First-principles data

Cs₂O in P4/nmm, tetragonal
functional: PBE
density: 4.76 g/cm³
energy above competing phases: 108 meV/atom
cohesive energy: 2.39 eV/atom
experiment: Cs2O (R-3m): density = 4.65 g/cm³; Cs2O (hexagonal, R-3m): cohesive energy = 2.4995 eV per atom (0 K)

FeCsCl₄ in I4₁/a, tetragonal
functional: PBE
largest atomic moment: 3.63 μB
magnetisation: 0.00 T
lead of parallel spins over the best other order: -4 meV per magnetic atom

Fe₁₇Th₂ in R-3m, rhombohedral
functional: r²SCAN
density: 8.75 g/cm³
energy above competing phases: 13 meV/atom
cohesive energy: 4.79 eV/atom
states at Fermi level: 0.63 per eV per atom

Sn₂KI₅ in Ima2, orthorhombic
functional: r2SCAN+rVV10
formation energy: -0.8 eV/atom

Sn₂AgGd in P4/mmm, tetragonal
functional: r²SCAN
magnetic moment: 0.0 μB/atom

LiFe2F5 in Cmcm
functional: r2SCAN+U
formation energy: -2.6 eV/atom

Ruddlesden–Popper Al₂Nd₂SrO₇
functional: r²SCAN
density: 6.42 g/cm³
energy above competing phases: -9 meV/atom

AuLaS₂ in P2₁/c, monoclinic
functional: r²SCAN
formation energy: -1.6 eV/atom

Mn2O2(SeO4) in C2
functional: r²SCAN
largest atomic moment: 3.18 μB
magnetisation: 0.00 T
lead of parallel spins over the best other order: -70 meV per magnetic atom

LiKTe in P4/nmm, tetragonal
functional: PBE
bulk modulus: 19 GPa

PtLaSb in P6₃mc, hexagonal
functional: PBE
formation energy: -1.1 eV/atom

Mn₂Si₂O₇ in C2/m, monoclinic
functional: r2SCAN+U+rVV10
density: 3.83 g/cm³

Mn₃KO₆ in Cm, monoclinic
functional: r²SCAN
largest atomic moment: 3.21 μB
magnetisation: 0.00 T
lead of parallel spins over the best other order: -2.8 meV per magnetic atom

BiTeBr in P3m1, trigonal
functional: r2SCAN+D3
formation energy: -0.6 eV/atom
experiment: formation enthalpy = -127.2 kJ/mol, or -0.4394 eV/atom (298 K, from decomposition vapour pressure data)

FeBe3 in P4/mmm
functional: r²SCAN
magnetic moment: 0.1 μB/atom

Y₂CaO₄ in Cmcm, orthorhombic
functional: r²SCAN
calculated band gap: 3.7 eV